Simulation summary

formula & symmetry & case & functional & result & expt. \\
\hline
Sr3GaN3 & P63/m & - & HSE06 & lattice thermal conductivity along the most conductive direction at room temperature from the Boltzmann transport equation with HSE06 6.37 W/(m·K); relative increase in HSE06 κ$_{ph}$ at room temperature with all elements monoisotopic 0.3 % & - \\
MgGeP2 & I-42d & - & AMSET without the carriers' screening of phonons (r2SCAN's bands fitted to HSE06's, with spin-orbit coupling) & μ$_p$ at 600 K from AMSET 51 cm² V⁻¹ s⁻¹; maximum p-type power factor at 600 K from AMSET 20.7 μW/(cm K²); S (AMSET, p = 10¹⁹ cm⁻³, T = 600 K) 364 μV/K; maximum p-type thermoelectric figure of merit at 600 K (assumed κ$_L$) 0.63; AMSET hole mobility along the second-best axis at 600 K 45 cm² V⁻¹ s⁻¹; hole POP scattering rate at 600 K (undoped crystal) 52.6 per ps & - \\
NaAlP2S6 & P-31c & - & r2SCAN & incompressibility 22 GPa & - \\
La$_2$MgNiO$_6$ & R$\bar{3}$ & temperature: 600, bands: hse06, doping: 19 & r2SCAN's bands fitted to HSE06's (with spin-orbit coupling) & band gap (+) or band overlap (−) of the band structure used, in HSE06 with SOC 2.66 eV & - \\
Y2MoO6 & C2/c & - & r2SCAN+U+rVV10 & incompressibility 132 GPa & - \\
Ti$_5$Ir$_3$ & P4/mmm & (111)-oriented surface & r2SCAN & surface energy σ 2.2 J/m2 & - \\
NbAu3 & I4/mmm & - & r2SCAN+rVV10 & current spin polarisation (positive for majority spin) 0.00 %; root mean square Fermi velocity 5.30 10⁵ m/s; lowest Drude plasma frequency in any crystal direction 4.05 eV; resistivity–MFP product 15.7 10⁻¹⁶ Ω m²; ρ × λ (best axis) 15.6 10⁻¹⁶ Ω m²; (ρλ)_max (worst axis) 15.8 10⁻¹⁶ Ω m² & - \\
MgZnTeSe & R3m & temperature: 300, mass of: Mg, mass: 112.4 & Boltzmann equation in r2SCAN+rVV10, with Mg's mass set to 112.4 & off-diagonal share of the phonon thermal conductivity at room temperature from r2SCAN Boltzmann transport with one atomic species assigned a different mass 0.72 %; four-phonon contribution to the total scattering rate of heat-carrying phonons at room temperature with one element's mass modified (BTE, r2SCAN) 14.1 %; Λ$_{50}$ at room temperature (phonon BTE, r2SCAN, mass of one element changed) 102.0 nm; κ$_L$ along a at room temperature (BTE, r2SCAN, one element's mass modified) 11.37 W/(m·K); b-direction κ$_{ph}$ at room temperature from the Peierls–Boltzmann equation at the r²SCAN level, with one element assigned a different atomic mass 11.37 W/(m·K); r²SCAN Boltzmann transport lattice thermal conductivity κ$_{lat}$ along c at room temperature with an artificial mass for one element 8.45 W/(m·K) & - \\
ZnBeTe$_2$ & I$\bar{4}$2d & - & HSE06 & calculated E$_{gap}$ 2.8 eV & - \\
Hf6ON & R-3 & (11-23) surface & r2SCAN & surface energy σ 2.1 J/m2 & - \\
Li$_2$BeSiS$_4$ & I$\bar{4}$ & - & HSE06 & lattice thermal conductivity along the most conductive direction at room temperature from the Boltzmann transport equation with HSE06 16.81 W/(m·K) & - \\
InTe & Pm-3m & - & r2SCAN & formation energy per atom -0.1 eV per atom & InTe (I4/mcm): formation enthalpy = -17.2 kcal/mol (298 K) \\
Lu$_2$MnSe$_4$ & Fd$\bar{3}$m & - & r2SCAN & net magnetic moment μ 0.0 Bohr magnetons per atom & - \\
matlockite (PbClF) & P4/nmm & - & r2SCAN+rVV10 & net magnetic moment μ 0.0 Bohr magnetons per atom & - \\
Mg$_3$Te$_2$S & Cc & (33$\bar{1}$)-oriented surface & r2SCAN+rVV10 & surface energy σ 0.5 J/m2 & - \\
K$_2$GeTe$_4$ & P2$_1$/c & gap: HSE06, wavelength: 589, thickness: 500 & an independent-particle absorption spectrum (r2SCAN, shifted to HSE06's gap) & calculated absorption onset relative to the band gap 0.11 eV; 589 nm refractive index 3.18; optical anisotropy Δn (589 nm) 0.241 & - \\
Rb$_2$Bi$_2$O$_5$ & P4/mmm & - & G0W0@r2SCAN & G0W0 quasiparticle lifetime of electrons 2 eV above the Fermi level 2.5 fs; inelastic mean free path (IMFP) of 2 eV electrons from G₀W₀ 1.74 nm; inelastic mean free path (IMFP) of 5 eV electrons from G₀W₀ 1.7 nm; τ$_h$ at 2 eV (G₀W₀) 5.3 fs; hot-hole inelastic mean free path λ$_h$ at 2 eV from one-shot GW 0.6 nm & - \\
NbBe$_2$ & P6$_3$/mmc & (10$\bar{1}$0)-oriented surface & r2SCAN+rVV10 & workfunction 3.7 eV & - \\
K$_2$SnSe$_3$ & P$\bar{1}$ & - & strained cells' stresses (r2SCAN+rVV10) & longitudinal elastic stiffness given to AMSET 28 GPa & - \\
R-Nb2O5 & C2/m & temperature: 300 & HSE06 & component of the lattice thermal conductivity tensor along c at room temperature (DFT-HSE06, BTE) 10.65 W/(m·K) & Nb2O5 (amorphous): thermal conductivity = 1 W/(m K) (film, 298 K, before heating, picosecond thermoreflectance) \\
G-Ce$_2$Si$_2$O$_7$ & - & - & r2SCAN & incompressibility 86 GPa & - \\
Ga$_8$Te & I4/mmm & - & r2SCAN & formation energy per atom 0.2 eV per atom & - \\
SrNb2O6 & P21/c & - & r2SCANh & calculated E$_{gap}$ 4.4 eV & band gap = 4.18 eV (powder, UV-vis diffuse reflectance absorption edge) \\
Na$_2$AsTe$_2$ & P2$_1$2$_1$2$_1$ & - & r2SCAN+rVV10 & formation energy per atom -0.7 eV per atom & - \\